AuSn (space group Pnma)
functional: vdW-DF-C09
remark: doubtful: it relaxed to a cell whose proportions differ from the given one's by over 8%
electronic density of states near the Fermi level (within about 0.2 eV): 0.416 states/eV per atom

Pd2In3 (space group P-3m1), +1% uniaxial strain along [11-20]
functional: hybrid DFT (HSE06)
lowest ω_opt(Γ) (< 0 if imaginary): 87.17 1/cm

Rb2Ag2HfS4 (space group C222)
functional: HISS+SOC
remark: without LO-TO splitting
highest phonon wavenumber at q = 0 (without LO–TO splitting): 382 1/cm

Li6AsP (space group P-6m2)
functional: HSEsol
calculated smallest direct gap: 2.734 eV

CoSi (space group Pnma), +2.4% biaxial (001) strain at constant perpendicular cell length
functional: DFT (r2SCAN)
remark: without LO-TO splitting
highest phonon wavenumber at q = 0 (without LO–TO splitting): 423 1/cm
expt.: unstrained CoSi (B20 cubic, P213): highest zone-centre phonon = 423.4 cm⁻¹ (single crystal, 40 K, inelastic neutron scattering)

Sr3Sn2O7 (space group Cmmm), on the lattice of Ba3Sn2O7
functional: DD-r2SCANH
calculated band gap: 4.61 eV

MgCd3STe3 (space group Pm)
functional: PET-MAD-S 1.6+D3(BJ) (machine-learned potential)
formation energy per atom: -0.74 eV per atom

Hf4Nb4InSn (space group Cmmm)
functional: hybrid DFT (HSE06)
average volume per atom: 20.3 Å^3/atom

BaNbP2O8 (space group C2/m)
functional: DFT-PBEsol
bulk modulus B_0: 60 GPa

Y2Fe4SiGe3 (space group Amm2)
functional: DFT-PBEsol
Hill-averaged Poisson ratio: 0.313
polycrystalline longitudinal sound velocity: 5.677 km s⁻¹
polycrystalline shear wave velocity: 2.963 km s⁻¹
Debye temperature Θ_D from the average sound velocity: 398.3 K

NbAuAl (space group P6_3/mmc)
functional: OFR2
average volume per atom: 16.4 Å^3/atom

Mg3Zn2O5 (space group R-3m), external pressure of 2 GPa
functional: DFT-PBEsol
calculated smallest direct gap: 2.891 eV

InGa2Al3As6 (space group P3m1)
functional: DFT-PBEsol
remark: without LO-TO splitting
highest phonon wavenumber at q = 0 (without LO–TO splitting): 373 1/cm

ScInSe2 (space group P6_3/mmc)
functional: DFT-PBEsol
elastic tensor component C44: 29.50 GPa
Hill-averaged Poisson ratio: 0.245
polycrystalline longitudinal sound velocity: 3.944 km s⁻¹
polycrystalline shear wave velocity: 2.292 km s⁻¹
Debye temperature Θ_D from the average sound velocity: 262.0 K

BaPt3O6 (space group Cmmm)
functional: PET-OMAD-S (machine-learned potential)
remark: without LO-TO splitting
highest phonon wavenumber at q = 0 (without LO–TO splitting): 672 1/cm

Cu2HfS3 (space group P2_1/m)
functional: DFT (r2SCAN)
average volume per atom: 19.0 Å^3/atom

Li5Se (space group P-62m)
functional: MS2
electronic density of states near the Fermi level (within about 0.2 eV): 0.354 states/eV per atom

NiCuTe (space group F-43m)
functional: WC
electronic density of states near the Fermi level (within about 0.2 eV): 0.519 states/eV per atom
mean magnitude of the group velocity on the Fermi surface: 5.921 10⁵ m/s

CaRhPtO6 (space group P312)
functional: hybrid DFT (HSE06)
remark: doubtful
calculated band gap: 0.32 eV

SnSiO4 (space group C222_1)
functional: WC
remark: doubtful: it includes the strain energy of another functional's geometry
formation energy per atom: -2.05 eV per atom

orthorhombic Bi2Se3
functional: rVV10
highest Gamma-point phonon wavenumber of the calculated cell: 173.4 1/cm

AgPSe (space group Pnma)
functional: DFT-PBEsol
bulk modulus B_0: 58 GPa

AgAu5Ga2 (space group I4/mmm)
functional: DFT (r2SCAN)
remark: without LO-TO splitting
highest phonon wavenumber at q = 0 (without LO–TO splitting): 166 1/cm

B2 CoAl, biaxially strained by +3% in the (111) plane
functional: DFT (r2SCAN)
lowest ω_opt(Γ) (< 0 if imaginary): 299.7 1/cm